DFT results

1. LaVBN (P4/nmm), on the lattice of LaNiBN: DFT (PBE) average DOS within approximately ±0.2 eV of the Fermi level 0.710 states/eV per atom
2. rock salt LaP: DFT-LDA (remark: doubtful) average DOS within approximately ±0.2 eV of the Fermi level 0.118 states/eV per atom
3. WC-type NbN (P-6m2), -1% uniaxial strain along [11-20]: r2SCAN meta-GGA average DOS within approximately ±0.2 eV of the Fermi level 0.081 states/eV per atom, total energy per atom referenced to zero strain 1.786 meV atom⁻¹, stress along the uniaxial loading direction (positive for tension) -5.351 GPa
4. Al4P3Sb (R3m): DFT (PBEsol) average DOS within approximately ±0.2 eV of the Fermi level 0.053 states/eV per atom, G_H 37.33 GPa, modulus of elasticity (Hill average) 95.92 GPa, elastic stiffness c11 127.6 GPa, elastic stiffness c12 48.76 GPa, elastic stiffness c13 41.90 GPa
5. α-Ti (P63/mmc): DFT (PBEsol) average DOS within approximately ±0.2 eV of the Fermi level 1.068 states/eV per atom, average electron speed at the Fermi level 2.517 10⁵ m/s, G_H 44.85 GPa, modulus of elasticity (Hill average) 119.5 GPa, elastic stiffness c11 178.2 GPa, elastic stiffness c12 91.40 GPa [observed: shear modulus 44.8 GPa (polycrystal, 298 K), Young's modulus 103 GPa, C11 162.4 GPa (single crystal), C12 92 GPa (hcp alpha, single crystal, ultrasonic)]
6. cubic MgPd (Pm-3m), on the lattice of MgAu: DFT (PBE) average DOS within approximately ±0.2 eV of the Fermi level 0.475 states/eV per atom, average electron speed at the Fermi level 7.921 10⁵ m/s, direction-averaged ω_p 7.516 eV, directionally averaged resistivity–mean free path product 8.299 10⁻¹⁶ Ω m²
7. orthorhombic WGeSi (Fdd2), on the lattice of TiGeSi: DFT (PBEsol) average DOS within approximately ±0.2 eV of the Fermi level 0.312 states/eV per atom, direction-averaged ω_p 2.888 eV, directionally averaged resistivity–mean free path product 25.34 10⁻¹⁶ Ω m²
8. cubic Ni3Si (Pm-3m): DFT (PBE) (remark: doubtful) average DOS within approximately ±0.2 eV of the Fermi level 0.473 states/eV per atom
9. L10 PdCd: DFT (PBEsol) average DOS within approximately ±0.2 eV of the Fermi level 0.243 states/eV per atom, average electron speed at the Fermi level 11.14 10⁵ m/s, G_H 45.67 GPa, modulus of elasticity (Hill average) 123.5 GPa, elastic stiffness c11 189.6 GPa, elastic stiffness c12 95.15 GPa
10. orthorhombic WMoGeSi (Pmm2): r2SCAN meta-GGA average DOS within approximately ±0.2 eV of the Fermi level 0.341 states/eV per atom, average electron speed at the Fermi level 4.312 10⁵ m/s, direction-averaged ω_p 3.486 eV, directionally averaged resistivity–mean free path product 19.61 10⁻¹⁶ Ω m²
11. cubic LuRh2 (Fd-3m), on the lattice of LuNi2: DFT (PBEsol) average DOS within approximately ±0.2 eV of the Fermi level 0.443 states/eV per atom
12. L12 Zr3Al, at 6 GPa: DFT (PBEsol) average DOS within approximately ±0.2 eV of the Fermi level 0.679 states/eV per atom, average electron speed at the Fermi level 3.688 10⁵ m/s, direction-averaged ω_p 4.003 eV, directionally averaged resistivity–mean free path product 13.97 10⁻¹⁶ Ω m²
13. orthorhombic W2CSi (Pmm2): SCAN average DOS within approximately ±0.2 eV of the Fermi level 0.449 states/eV per atom, average electron speed at the Fermi level 3.625 10⁵ m/s
14. hexagonal NbPt (P63/mmc): revPBE average DOS within approximately ±0.2 eV of the Fermi level 0.986 states/eV per atom, average electron speed at the Fermi level 3.520 10⁵ m/s
15. 1T-PdTe2, -2.4% biaxial strain in the (0001) plane: DFT (PBEsol) average DOS within approximately ±0.2 eV of the Fermi level 0.487 states/eV per atom, average electron speed at the Fermi level 6.949 10⁵ m/s, direction-averaged ω_p 5.976 eV, intraband plasma energy for polarisation parallel to the basal plane 6.081 eV, intraband plasma frequency ω_p (E ∥ c) 5.761 eV, directionally averaged resistivity–mean free path product 12.14 10⁻¹⁶ Ω m² [observed: PdTe2 (P-3m1): plasma energy 4.5 eV (roughly, in the basal plane, at a low temperature, from the optical conductivity's spectral weight, on a single crystal)]
16. tetragonal NbSiAs (P4/nmm): r2SCAN meta-GGA average DOS within approximately ±0.2 eV of the Fermi level 0.184 states/eV per atom
17. tetragonal Hf2Si (I4/mcm): DFT (PBE) average DOS within approximately ±0.2 eV of the Fermi level 0.404 states/eV per atom
18. fluorite-type LuH2 (Fm-3m), at 2 GPa: DFT (PBE) average DOS within approximately ±0.2 eV of the Fermi level 0.191 states/eV per atom, average electron speed at the Fermi level 7.271 10⁵ m/s
19. rhombohedral ZrVC2 (R3m), on the lattice of ZrSiC2: DFT-LDA average DOS within approximately ±0.2 eV of the Fermi level 0.624 states/eV per atom, average electron speed at the Fermi level 2.650 10⁵ m/s
20. trigonal TiHfCP (P3m1): revPBE average DOS within approximately ±0.2 eV of the Fermi level 0.585 states/eV per atom, average electron speed at the Fermi level 2.923 10⁵ m/s
21. fluorite-type AuGa2: WC average DOS within approximately ±0.2 eV of the Fermi level 0.313 states/eV per atom, average electron speed at the Fermi level 11.57 10⁵ m/s
22. cubic NbTa (Pm-3m), on the lattice of NbW: DFT (PBEsol) average DOS within approximately ±0.2 eV of the Fermi level 1.344 states/eV per atom, average electron speed at the Fermi level 5.790 10⁵ m/s, direction-averaged ω_p 9.846 eV, directionally averaged resistivity–mean free path product 3.727 10⁻¹⁶ Ω m²
23. NaAg2 (Fd-3m): DFT (PBEsol) average DOS within approximately ±0.2 eV of the Fermi level 0.270 states/eV per atom, direction-averaged ω_p 6.041 eV, directionally averaged resistivity–mean free path product 13.69 10⁻¹⁶ Ω m²
24. NaCl-type CdTe: DFT-LDA average DOS within approximately ±0.2 eV of the Fermi level 0.447 states/eV per atom, average electron speed at the Fermi level 6.155 10⁵ m/s, G_H 25.19 GPa, modulus of elasticity (Hill average) 66.45 GPa, relative energy vs. the sphalerite-type polymorph 110.3 meV atom⁻¹, Poisson's ratio ν_H in the Hill approximation 0.319 [observed: CdTe (F-43m): shear modulus 14.2 GPa, Poisson's ratio 0.4; CdTe (zincblende, F-43m): Young's modulus 37 GPa]